crystal, symmetry, system, expt., theory, remark, conduction band minimum below the vacuum level [eV]
ordered Cd0.5Hg0.5Te, "R3m, No. 160", "(11-20)-oriented surface, slab thickness = 6.9 Å", -, WC, -, 3.91
In2GaAs2Sb, "P3m1, No. 156", "(11-20)-oriented surface, slab thickness = 8.8 Å", -, DFT (LDA), -, 4.19
SnGeO4, Cmmm, "(100) surface, 13.1 Å film", -, DFT-PBE, -, 7.28
rock-salt YbS, "Fm-3m, No. 225", "(001)-oriented surface, slab thickness = 11.3 Å", -, SCAN, 4f levels left out, 2.87
wurtzite GaN, -, "(10-10)-oriented surface, slab thickness = 5.5 Å", "electron affinity = 4.06 eV ((10-10) face, scanning tunnelling spectroscopy in vacuum)", DFT (LDA), -, 4.10
α-quartz SiO2, P3221, "(10-10) surface, 11.4 Å film", "SiO2 (amorphous): electron affinity = 0.9 eV (300 K, approximate)", DFT-HSE06, doubtful: the cell's symmetry or starting geometry may have kept it from a lower structure, 4.25
KAlF4, I-4m2, "(100) surface, 7.3 Å film", -, r2SCAN+rVV10, -, 2.00
Hf2ZrS3Se3, -, "neutral Zr-on-Hf antisite (next to 2 S and 4 Se) in a sheet, 27-atom cell", -, DFT-PBE, -, 5.09
ordered Ge0.125Si0.875, "Cmm2, No. 35", "(010)-oriented surface, 19.0 Å slab, dangling bonds saturated with H", -, DFT-PBEsol, -, 4.02
BiSbSeTe2, R3m, "sheet, 2 layers", -, DFT-PBE, -, 4.51
zirconium oxide ZrO2, "Pca21, No. 29", "(100)-oriented surface, slab thickness = 8.0 Å", ZrO2 (phase not stated): electron affinity = 2.07 eV, HSE06@PBE, -, 2.79
ordered InSe0.5S0.5, "P3m1, No. 156", "atomically thin sheet, 3-layer slab", -, PBE+D3(BJ), doubtful, 4.83
TlAlSSe, "R3m, No. 160", "(11-20)-oriented surface, slab thickness = 7.3 Å", -, DFT-PBEsol, -, 4.40
BaMgC2O6, R-3m, "(11-20) surface, 10.1 Å film", -, DFT (LDA), -, 3.09
Si3N4, -, "(0001) film, about 7 Å thick, with As for the outermost N", -, DFT-PBEsol, -, 4.18
Cs2SnI6 double perovskite, -, "(111)-oriented surface, slab thickness = 20.9 Å", -, DFT-r2SCAN, -, 5.36